Formula  Symmetry  Case  Theory  Calculated energy band gap [eV]  measured
AuCu3Al2  I4_1/amd  (001) face, 5.7 Å slab  HSE12s  0.0  -
HfZrBi  I4mm  (110) face, 10.6 Å slab  r2SCAN+SOC  0.0  -
IrCuZnGa  -  (100) film, about 10 Å thick  LDA  0.0  -
BaO6Br2  C2/c  -  GGA-PBEsol  4.2  -
VOF  P4_12_12  (001) face, 6.1 Å slab  r2SCAN+D3(BJ)-ATM  0.4  -
CeAgCd2  Fm-3m  (110) face, 5.0 Å slab  HISS  0.0  -
Sc3GaN4  P-43m  -  HSE  3.3  -
InAlS2  I4/mcm  (100) surface, 11.7 Å film  LDA  0.0  -
AlSF  P3m1  -  DD-PBE0  7.0  -
ScAgAl  P-62c  -  r2SCAN+D3(BJ)-ATM  0.0  -
Ni5Ge  Cmme  (110) face, 6.0 Å slab  HSE  0.0  -
corundum-type Ti2O3  R-3c  (11-20) face, 7.6 Å slab  PBEsol+DMFT  0.0  bulk Ti2O3 (corundum, R-3c): band gap 0.2 eV (optical conductivity)
UCuAs2  P4/nmm  (100) face, 5.9 Å slab  HSE  0.0  -
KICl2  P6_3/mmc  (11-20) face, 7.5 Å slab  HSE  3.3  -
MgScCu2  -  (10-10)-oriented slab, thickness ≈ 11 Å, indices referred to the ordered cell, Pd substituted for the outermost Cu  HISS+SOC  0.0  -
ScHfRhZn  P4mm  -  HSE  0.0  -
ZrIrPdAl  F-43m  -  HSE  0.0  -
MgNi2Ga  P4/mmm  (110) surface, 4.1 Å film  HISS+SOC  0.0  -
Sr2MgAg  P4/mmm  (110) face, 5.5 Å slab  HSE03+SOC  0.0  -
CdHg2SSeTe  Imm2  -  PBE0  0.4  -
La2Bi2O4TeSe  Pm  -  PBEsol+D3(BJ)  1.7  -
ScZrZn2  -  (010)-oriented slab, ~14 Å thick ({110} of the parent cubic lattice), outermost Sc replaced by Li  HSE  0.0  -
SrLa3Pd4As4  C2/m  -  HSE  0.0  -
Al2AsSb  R-3m  -  SCAN+rVV10  0.0  -
Rh2Sn3  P6_3/mmc  (11-20) face, 4.2 Å slab  r2SCAN+D3(BJ)-ATM  0.0  -
BaCaIr2O8  C2  -  vdW-DF-C09  0.0  -
CaCuAl  -  (100)-oriented slab, thickness ≈ 14 Å, indices referred to the ordered cell, Zn substituted for the outermost Cu  LDA  0.0  -
Zr2V3IrGa2  Imm2  -  HSE  0.0  -
La2O  P4/mmm  (110) surface, 5.1 Å film  r²SCAN  0.0  -
BeZn2SeTe2  P3m1  (11-20) face, 10.2 Å slab  HSE  2.7  -
BeAg2Cl4  I-42m  -  HSE  4.2  -
GaSF  Pnnm  two-dimensional structure, 1 ML  r2SCAN+D3(BJ)  4.4  -